{"compound": "HfCuAl2", "space_group": "P4/mmm, #123", "system": "point defect Va_{Cu}[0], periodic cell with 32 atoms", "method": "PBEsol", "electronic DOS in a window of about ±0.4 eV centered on the Fermi energy [states/eV per atom]": 0.399}
{"compound": "Sr2Ru2As2N", "space_group": "C2/m, #12", "system": "point defect Sb_{As}, site fraction 1/8", "method": "r2SCAN", "unit-cell edge length a [Å]": 11.56, "lattice parameter b [Å]": 4.042, "c-axis length [Å]": 7.264, "mean dopant–neighbour distance over the 3 closest atoms [Å]": 2.613, "per-atom volume change ΔV/V0 [%]": 1.767}
{"compound": "Rh3In", "space_group": "Pmmn, #59", "system": "(001)-oriented surface, 9.5 Å slab", "method": "optB88-vdW", "remark": "doubtful: it includes the strain energy of another functional's geometry", "surface formation energy [J/m^2]": 1.69}
{"compound": "Ti2CoCu", "space_group": "P4mm", "system": "Nb substituting for Ti (next to 2 Co, 4 Cu and 8 Ti), 1 in 16", "method": "SevenNet-l3i5 (machine-learned potential)", "remark": "doubtful: it relaxed to a cell whose proportions differ from the given one's by over 8%", "substitutional energy [eV]": 0.43}
{"compound": "Ca2MnO4", "system": "(010) film, thickness ≈ 14 Å, indices referred to the ordered cell, Mg substituted for the outermost Ca", "method": "HSEsol", "electron affinity (EA) [eV]": 4.71}
{"compound": "Ta3Ru", "space_group": "Fm-3m, #225", "system": "point defect Ag_{Ru}, site fraction 1/8", "method": "r2SCAN+rVV10", "remark": "doubtful", "substitutional energy [eV]": 2.63}
{"compound": "In4NP3", "space_group": "Pmm2, #25", "system": "point defect O_{N}, site fraction 1/4", "method": "r2SCAN+D3(BJ)-ATM", "substitutional energy [eV]": -2.32}
{"compound": "TiCo3", "space_group": "R-3m, #166", "system": "(0001)-oriented surface, 6.1 Å slab", "method": "r2SCAN", "remark": "doubtful", "work function φ [eV]": 4.98}
{"compound": "Pd6Bi5AsSb2", "space_group": "P1, #1", "system": "pair in the far arrangement", "method": "rev-vdW-DF2", "electronic DOS in a window of about ±0.4 eV centered on the Fermi energy [states/eV per atom]": 0.464}
{"compound": "KOsOBr4", "system": "point defect Sr_{K} in a sheet, site fraction 1/4", "method": "PBEsol", "electronic DOS in a window of about ±0.4 eV centered on the Fermi energy [states/eV per atom]": 0.688, "maximum site-projected spin moment [μB]": 0.000}
{"compound": "ordered In0.75Ga0.25Te", "system": "sheet", "method": "r2SCAN", "remark": "doubtful", "electron affinity (EA) [eV]": 4.00}
{"compound": "La2Ir4ZnGe3", "space_group": "P-4m2, #115", "system": "point defect Ge_{Ir}[0] (site 1 of 3), periodic cell with 30 atoms", "method": "HSE06", "electronic DOS in a window of about ±0.4 eV centered on the Fermi energy [states/eV per atom]": 0.454}
{"compound": "YWN3", "space_group": "C2/m, #12", "system": "(010)-oriented surface, 7.1 Å slab", "method": "HSE12s", "remark": "doubtful: it includes the strain energy of another functional's geometry", "surface formation energy [J/m^2]": 1.41}
{"compound": "W3Mo", "space_group": "P4/mmm", "system": "neutral W vacancy (next to 4 Mo and 4 W), 32-atom cell, W-rich", "method": "r2SCAN", "remark": "doubtful", "energy of formation [eV]": 3.58}
{"compound": "MnRhTe", "space_group": "F-43m", "method": "PBEsol", "Debye temperature from elastic wave velocities [K]": 230.4}
{"compound": "Sc4InGaON5", "space_group": "Cm", "system": "far pair", "method": "r2SCAN+rVV10", "pairwise interaction energy ΔE_int (positive = repulsive) [eV]": 0.196}
{"compound": "Na3Ba3AsSb2", "space_group": "P-62m", "method": "HSE06", "calculated bandgap [eV]": 1.26}
{"compound": "Mg2Zn3SSe4", "space_group": "R3m", "system": "(11-20) surface, 4.0 Å film", "method": "HISS", "calculated bandgap [eV]": 3.79}
{"compound": "Zr2O", "space_group": "P42/mnm, #136", "system": "(001)-oriented surface, 8.1 Å slab", "method": "r2SCAN+D3(BJ)-ATM", "electronic DOS in a window of about ±0.2 eV centered on the Fermi energy [states/eV per atom]": 0.831}
{"compound": "Ti2Ni9Sb", "space_group": "P4/mmm", "system": "Si substituting for Sb, 1 in 4", "method": "SOGGA", "electronic DOS in a window of about ±0.4 eV centered on the Fermi energy [states/eV per atom]": 0.436}
{"compound": "Hf4NiSn", "space_group": "P4/mcc, #124", "system": "(101)-oriented surface, 6.3 Å slab", "method": "vdW-DF3-opt2", "work function φ [eV]": 4.03}
{"compound": "Ag3Cu2", "space_group": "I4/mmm", "system": "(110) surface, 7.9 Å film", "method": "optPBE-vdW", "remark": "doubtful: it includes the strain energy of another functional's geometry", "surface formation energy [J/m^2]": 1.06}
{"compound": "AuTlBr4", "space_group": "C2/m, #12", "system": "point defect Ga_{Tl}, 12.5% Ga substitution", "method": "rVV10", "calculated largest spacing between adjacent energy levels near the Fermi level [eV]": 0.602, "calculated energy of the lowest unoccupied state relative to the highest occupied state [eV]": 0.602}
{"compound": "La3SbO3", "space_group": "C2/m, #12", "system": "point defect Ge_{Sb}, 25% Ge substitution", "method": "r2SCAN", "unit-cell edge length a [Å]": 14.02, "lattice parameter b [Å]": 4.037, "c-axis length [Å]": 12.47, "mean dopant–neighbour distance over the 21 closest atoms [Å]": 3.793, "per-atom volume change ΔV/V0 [%]": -0.457}
{"compound": "ZnPVO5", "space_group": "C2/c, #15", "system": "point defect Va_{Zn}[0], periodic cell with 32 atoms", "method": "HSE06", "calculated largest spacing between adjacent energy levels near the Fermi level [eV]": 0.958, "calculated energy of the lowest unoccupied state relative to the highest occupied state [eV]": 0.958, "total spin magnetic moment of the cell [μB]": 6, "maximum site-projected spin moment [μB]": 1.281}
{"compound": "BaPd2Cu3", "space_group": "P6/mmm, #191", "method": "PBEsol", "electronic DOS in a window of about ±0.4 eV centered on the Fermi energy [states/eV per atom]": 0.315}
{"compound": "HfNiSi2", "space_group": "P21/m", "method": "LDA", "calculated bandgap [eV]": 0.00}
{"compound": "Li2VGeO5", "space_group": "P4/nmm, #129", "method": "HSEsol", "remark": "doubtful", "calculated largest spacing between adjacent energy levels near the Fermi level [eV]": 3.337}
{"compound": "wurtzite InAs", "measured": "InAs (wurtzite, P63mc): band gap = 0.44 eV (nanostructure, 300 K, polarized photocurrent spectroscopy)", "method": "HISS", "calculated bandgap [eV]": 0.84}
{"compound": "RbHg2F5", "space_group": "Immm, #71", "system": "point defect Va_{Rb}[0], periodic cell with 32 atoms", "method": "revPBE0", "calculated largest spacing between adjacent energy levels near the Fermi level [eV]": 2.914, "calculated energy of the lowest unoccupied state relative to the highest occupied state [eV]": 0.279, "total spin magnetic moment of the cell [μB]": 1, "maximum site-projected spin moment [μB]": 0.173}
{"compound": "Ba5Sr4", "space_group": "I4/mmm, #139", "system": "(100)-oriented surface, 7.2 Å slab", "method": "HSE06", "electronic DOS in a window of about ±0.2 eV centered on the Fermi energy [states/eV per atom]": 1.238}
{"compound": "ScFe4As2", "space_group": "P42/mnm, #136", "method": "PET-OMat-S (machine-learned potential)", "average volume per atom [Å³/atom]": 13.3}